Calculated properties

Calculations on Mo3GeSi5(010) (Imm2, no. 44) (9.6 Å thick film) with DFT-r2SCAN yield a DOS near E_F (about ±0.2 eV) of 0.491 states/eV per atom.
Calculations on ZnWN2 (P63mc) with DFT-r2SCAN yield a cell length a of 2.923 angstrom and a lattice parameter c of 11.48 angstrom.
Calculations on CoSn4(001) (I4_1/acd, no. 142) (17.3 Å thick film) with BEEF-vdW (remark: doubtful: it includes the strain energy of another functional's geometry) yield a γ_surf of 0.5 J/m2.
With DFT (LDA), we obtain for a Mo-for-Nb substitution in NbVO5 (Pmn2_1, no. 31) (Mo doping level: 25%) a total spin magnetic moment of the cell of 0.999 μ_B and a maximum site-projected spin moment of 0.715 μ_B.
Calculations on a neutral Se antisite on the Te site (site 2 of 4) in In6GaTe4Se3 (Cm, no. 8) (42 atoms per supercell) with DFT-r2SCAN yield an average outward displacement of the defect's nearest neighbors of -0.090 angstrom and a largest displacement of a host atom of 0.116 angstrom.
With DFT-HSE06, we obtain for a neutral interstitial H atom in HfZrAs2S2 (C2, no. 5) (30 atoms per supercell) a DOS near E_F (about ±0.4 eV) of 0.102 states/eV per atom.
Calculations on ScBr2I (C2/m) with r2SCAN+D3(BJ) yield a m_e* of 1.27 m_e.
With SevenNet-l3i5 (machine-learned potential), we obtain for an Al-for-Zn substitution (site 4 of 5) in MgZn5S3Se3 (Cm, no. 8) (1 out of 15) a substitution energy of -0.5 eV.
Calculations on a neutral H interstitial in Pb4SnS4Se (C2/m) (30-atom cell, from the pure elements) with DFT-PBEsol yield a ΔE_f of 1.3 eV.
With GW (G₀W₀@r2SCAN), we obtain for CrGaSe3 (P-1, no. 2) a computed largest E_g near the Fermi energy of 1.858 eV and a computed gap between the highest occupied and lowest unoccupied levels of 1.858 eV.
With DFT-r2SCAN, we obtain for a Sb-for-Te substitution (site 3 of 6) in Cd4Zn3SeTe6 (R3m, no. 160) (1 out of 18) (remark: doubtful: the moment doesn't fit the electron count, so bands are partly filled on this k-mesh) a total spin magnetic moment of the cell of 0.556 μ_B and a maximum site-projected spin moment of 0.110 μ_B.
Calculations on CaNiSi3 (I4mm, no. 107) with DFT-r2SCAN yield a cell length a of 4.060 angstrom, a lattice parameter c of 9.667 angstrom, a crystal density of 3.816 g cm⁻³, an average nearest-neighbor distance ⟨d_NN⟩ of 2.421 angstrom and a minimum atomic pair distance r_min of 2.266 angstrom.
With DFT-PBEsol, we obtain for a neutral Zr vacancy defect (site 2 of 2) in Zr2Ti2CrN5 (R3m, no. 160) (40 atoms per supercell) a DOS near E_F (about ±0.4 eV) of 0.363 states/eV per atom, a DOS spin polarization near E_F of 3.03 % and a maximum site-projected spin moment of 2.040 μ_B.
With DFT-r2SCAN, we obtain for the (010) surface of TaRhGe (Pnma) (7.7 Å film) a DOS near E_F (about ±0.2 eV) of 0.721 states/eV per atom.
Calculations on YScCu(110) (I4mm, no. 107) (7.0 Å thick film) with DFT-HSE06 yield a DOS near E_F (about ±0.2 eV) of 1.126 states/eV per atom.
Calculations on a neutral Mo vacancy defect (site 2 of 2) in TiMo2Se2Te4 (P3m1, no. 156) (36 atoms per supercell) with rVV10 (remark: doubtful) yield a total spin magnetic moment of the cell of 0.317 μ_B and a maximum site-projected spin moment of 0.091 μ_B.
Calculations on Pt8Al (I4/mmm, no. 139) with DFT-PBEsol yield a DOS near E_F (about ±0.2 eV) of 0.892 states/eV per atom, a modulus of rigidity (Hill average) of 86.05 GPa, a Hill Young's modulus E_H of 233.6 GPa, an elastic stiffness constant C11 of 405.1 GPa, an elastic stiffness constant C12 of 182.0 GPa and an elastic stiffness constant C13 of 234.3 GPa.
With DFT-HSE06, we obtain for a neutral Nb antisite on the As site in Nb5SiAs2 (C2/c, no. 15) (32-atom host supercell, chemical potentials taken from the elemental phases) (remark: doubtful: it includes the strain energy of another functional's geometry) a ΔE_f of 2.6 eV.
Calculations on MgNiO2 (P-6m2, no. 187) with PBEsol+DMFT yield a maximum PM-phase persistent d-shell moment of 1.896 μ_B and a max. d-shell μ_inst of 1.924 μ_B.
With DFT-HSE06, we obtain for wolframite-type MgMoO4(010) (P2/c, no. 13) (17.1 Å thick film) an electron affinity of 3.7 eV.
Calculations on Ga3Al2P5(010) (Imm2, no. 44) (9.6 Å thick film) with DFT-HSE06 yield a γ_surf of 0.8 J/m2.
Calculations on Fe3Co3Pt2Ni2 (Pm, no. 6) with DFT-HSE06 (remark: doubtful: the cells may be in different spin or electronic states, so their differences needn't come from the stated change) yield a DOS near E_F (about ±0.4 eV) of 0.334 states/eV per atom, a DOS spin polarization near E_F of -41.76 % and a maximum site-projected spin moment of 3.295 μ_B.
With HSE03, we obtain for TiNb2Si5Ge (C2, no. 5) a volume of 15 Å³/atom.
With DFT-r2SCAN, we obtain for a Re-for-Mo substitution in V3W3Mo (P-1, no. 2) (1 out of 4) a DOS near E_F (about ±0.4 eV) of 0.681 states/eV per atom.
Calculations on Cs2RbCrF6 (Fm-3m, no. 225) with LDA+U yield a computed E_g of 3.6 eV.
Calculations on AgZnGaTe3(010) (Cm, no. 8) (6.5 Å thick film) with DFT-HSE06 yield a computed smallest direct gap of 1.888 eV.
With DFT-r2SCAN, we obtain for Fe3Al(100) (I4/mmm, no. 139) (4.0 Å thick film) a DOS near E_F (about ±0.2 eV) of 0.737 states/eV per atom, a DOS spin polarization near E_F of -36.89 % and a maximum site-projected spin moment of 2.754 μ_B.
With DFT-PBEsol, we obtain for Cd2Al8As7PS2 (Pm, no. 6) an E_f of -0.5 eV atom⁻¹.
With DFT-HSE06, we obtain for CaIrO3-type MgGeO3 a computed E_g of 4.8 eV. As measured, MgGeO3 (Pbca) has an optical gap of 5.68 eV (polycrystal, 295 K, diffuse reflectance).
With DFT-HSE06, we obtain for BaRh2Si2 (P2_1/c, no. 14) a computed E_g of 0.0 eV.
Calculations on MgMo4Ir5(110) (P4/mmm, no. 123) (7.8 Å thick film) with HISS (remark: doubtful: it includes the strain energy of another functional's geometry) yield a γ_surf of 3.3 J/m2.
Calculations on BGe5N8 (P1, no. 1) (near pair) with DFT-HSE06 (remark: doubtful: the moment doesn't fit the electron count, so bands are partly filled on this k-mesh) yield a computed largest E_g near the Fermi energy of 2.542 eV, a computed gap between the highest occupied and lowest unoccupied levels of 0.000 eV, a total spin magnetic moment of the cell of 1 μ_B and a maximum site-projected spin moment of 0.592 μ_B.